DFT results

formula; symmetry; system; theory; remark; result; measured
3R-YCuO2; -; barium substitutional on yttrium, 1 out of 7; DFT-r2SCAN; -; "lattice constant a 3.591 Å; lattice constant c 17.17 Å; mean distance from the doped site to its 6 nearest neighbours 2.619 Å; change in volume per atom 4.373 %"; -
Ge1 Pt1 Zr1; Pnma; -; DFT-PBEsol; -; density of states within about 0.4 eV of the Fermi level 0.283 states/eV per atom; -
Al4 Co6 Ga2 In1 Zn1; C2/m; -; DFT-PBEsol; -; volume 13.2 Å³ per atom; -
Hf1 Pt2 S2 Se4; P3m1; -; DFT-r2SCAN; -; "theoretical widest gap near the Fermi level 0.486 eV; theoretical gap between filled and empty levels 0.486 eV"; -
Au4 In3 Sb1; Pmm2; mercury substitutional on gold (next to 2 Au, 3 In and 4 Sb), 25% Hg substitution; DFT-HSE06; -; density of states within about 0.4 eV of the Fermi level 0.318 states/eV per atom; -
Fe3 Ir8; -; (100) film, approx. thickness: 8 Å, orientation: {510} (parent cubic basis), substitution: Co for outermost Ir; HSEsol; -; theoretical band gap 0.00 eV; -
Hf1 N6 Ti5; P4/mmm; neutral titanium-on-hafnium antisite defect, 48 atoms per supercell; DFT-HSE06; -; density of states within about 0.4 eV of the Fermi level 0.335 states/eV per atom; -
ordered KLi2Sb0.5As0.5; Pmm2; -; DFT-PBEsol; -; formation energy -0.57 eV per atom; -
C8 Hf3 Nb1 Ta4; Cm; neutral vacant hafnium site (site 3 of 3), 48 atoms per supercell; DFT-PBEsol; -; density of states within about 0.4 eV of the Fermi level 0.261 states/eV per atom; -
hexagonal MoTe2; -; -; r²SCAN+rVV10; -; "lattice constant a 3.547 Å; lattice constant c 14.22 Å"; a = 3.522 Å (2H (α))
Cs1 Mo1 O6 Te1(11-20) surface; P312; 10.7 Å thick layer; DFT-HSE06; -; electron affinity 4.21 eV; -
Ge1 I2; P6_3mc; sheet, thickness of 2 layers; HSEsol; -; "theoretical smallest direct gap 2.862 eV; hole mass (harmonic mean over directions) 0.980 m_e"; bulk Ge1 I2 (P-3m1): band gap 2.59 eV (optical measurement)
Au2 Ca4 Sr1; -; (001) film, around 8 Å in thickness, indices relative to the ordered structure's axes, outermost Ca exchanged for Mg; DFT-HSE06; -; work function 2.77 eV; -
Ni1 Rh1 Zn2(110) surface; Fm-3m; 4.1 Å thick layer; BLYP; doubtful: it includes the strain energy of another functional's geometry; surface energy 1.29 J/m²; -
C1 Ge1 Si1 Sn1; I2_12_12_1; boron substitutional on carbon, 1 out of 8; DFT-HSE06; -; "theoretical widest gap near the Fermi level 0.315 eV; theoretical gap between filled and empty levels 0.000 eV"; -
Mn2 Ta3 W1(101) surface; P4/mmm; 11.7 Å thick layer; DFT-PBEsol; -; theoretical band gap 0.00 eV; -
Se4 Sn1 Zr1; I-4; niobium substitutional on tin, 1 out of 5; PET-OMat-S (machine-learned potential); -; substitution energy -0.60 eV; -
Ag2 Al1 Sc2(110) surface; Cmmm; 4.2 Å thick layer; DFT-r2SCAN; -; "mean distance to the nearest neighbour 2.845 Å; distance between the film's outermost nuclei 2.932 Å; shortest distance between two atoms 2.839 Å"; -
K8Au4P2BiSb; Imm2; -; DFT (LDA); -; mean electron effective mass 0.34 electron masses; -
Al2 Au8 Mg1; P-1; silicon substitutional on aluminum, 1 out of 6; DFT-r2SCAN; -; "lattice constant a 4.272 Å; lattice constant b 6.877 Å; lattice constant c 7.697 Å; mean distance from the doped site to its 12 nearest neighbours 2.936 Å; change in volume per atom 1.687 %"; -
Al3 Hf1 Zr12; P4/mmm; -; r²SCAN+D3(BJ)-ATM; -; density of states within about 0.4 eV of the Fermi level 0.981 states/eV per atom; -
HfCr2Al5; C2/m; -; MS-B86bl; -; density of states within about 0.4 eV of the Fermi level 0.606 states/eV per atom; -
In1 Se3; P1; sheet, thickness of 2 layers; mTASK; doubtful; ionization potential 5.11 eV; -
Hf1 P2 Sc1(10-10) surface; R-3m; 5.3 Å thick layer; DFT-HSE06; -; theoretical band gap 0.00 eV; -
Ag1 Co6 Cu4 Ni1; Cm; -; DFT-HSE06; -; theoretical band gap 0.00 eV; -
As1 Ba4 Se2; Cmcm; -; HSE12s; -; density of states within about 0.4 eV of the Fermi level 0.531 states/eV per atom; -
Ag1 Co2 Ru1; P3m1; neutral nitrogen interstitial defect, 36 atoms per supercell; DFT-PBEsol; -; largest shift of a host atom 0.225 Å; -
Ge2 N1 Y4(001) surface; I4/mmm; 7.5 Å thick layer; DFT-r2SCAN; -; work function 2.66 eV; -
Bi2SnO5; Cmc21; -; SCAN; doubtful: it includes the strain energy of another functional's geometry; formation energy -1.34 eV per atom; -
F5 H4 K1; C2/c; -; DFT-r2SCAN; -; "lattice constant a 8.809 Å; lattice constant b 12.80 Å; lattice constant c 6.229 Å"; -
Cl12 Co1 Sc7; R-3; -; DFT-r2SCAN; -; "lattice constant a 13.23 Å; lattice constant c 9.248 Å"; -
FeVO4; Imma; -; DFT (LDA); -; largest spin moment on one atom 3.168 μB; FeVO4 (P-1): ordered moment 4.51 μB (for Fe, the largest of three sites, along the ellipse's major axis, at 2 K, by neutron diffraction)